Hf3Ga2 (P4/mbm), +3% biaxial strain in the (001) plane | HISS | volume: 19.4 Å³ per atom
PuIr3B2 (P6/mmm, no. 191), +2.4% biaxial strain in the (0001) plane, other dimensions held | DFT (LDA) | magnetic moment: 0.86 μB per atom
HgCdSTe (R3m) | DFT-r2SCAN | bulk modulus: 47 GPa
PtSSe (P3m1), +3% biaxial strain in the (0001) plane | r2SCAN+rVV10 | density of states within about 0.4 eV of the Fermi level: 0.185 states/eV per atom | energy relative to the unstrained cell: 20.43 meV/atom | mean in-plane stress, positive in tension: 5.461 GPa
CuTa3Nb2Ru6 (P4mm, no. 99) | DFT-HSE06 | formation energy: -0.43 eV per atom
Ga4N2PAs (Cm, no. 8), +3.38% shear strain between [010] and [100] | DFT-HSE06 | computed band gap: 0.00 eV
KNi2IO6 (R3) | vdW-DF2 (remark: not the ground state) | magnetic moment: 0.39 μB per atom
SnPb2Si13 (P-42m), +2.4% biaxial strain in the (001) plane | SG4 | energy relative to the unstrained cell: 9.802 meV/atom | mean in-plane stress, positive in tension: 2.811 GPa
MnFeGe2 (P4/mmm), -2.25% biaxial strain in the (100) plane, other dimensions held | DFT-PBEsol | magnetic moment: 0.15 μB per atom
CoAuCu3In (P3m1, no. 156) | DFT-HSE06 | magnetic moment: 0.32 μB per atom
6H-ZnS (P63mc), -3% uniaxial strain along [11-20] | DFT-HSE06 (remark: doubtful: the cell may not be fully relaxed) | computed band gap: 3.22 eV; vs experiment: unstrained ZnS (6H, P63mc): band gap = 3.84 eV
Pb2ZnS2Se (Cmc21) | DFT-r2SCAN | hole mass (harmonic mean over directions): 0.758 m_e
PtPdNi2SiGe3 (Pm, no. 6) | DFT-PBEsol | density of states within about 0.2 eV of the Fermi level: 0.322 states/eV per atom
AlGaSSe2 (Pmm2) | PET-OMat-S (machine-learned potential) | formation energy: -0.75 eV per atom
NaLi3O4 (P1, no. 1), P1 order | DFT-PBEsol (remark: doubtful: the cells may differ in a second way, such as a distortion that only some of them made, so their differences needn't come from the stated change) | volume: 10.0 Å³ per atom
36H-carborundum, +1% biaxial strain in the (0001) plane | Vashishta (force field) | volume: 10.5 Å³ per atom; vs experiment: unstrained SiC (P3m1): volume = 10.33 Å³/atom (diffraction)